| Crystal | Symmetry | experiment | Method | a-axis lattice constant [Å] | c lattice constant [Å] | Crystallographic density Dx [g/cm^3] | avg. NN distance rNN [Å] | Shortest nearest-neighbor distance [Å] |
|---|---|---|---|---|---|---|---|---|
| PrCoGe3 | I4mm | a = 4.309 Å (single crystal, 300 K, single-crystal X-ray diffraction) | DFT-PBEsol | 4.234 | 9.749 | 7.940 | 2.436 | 2.251 |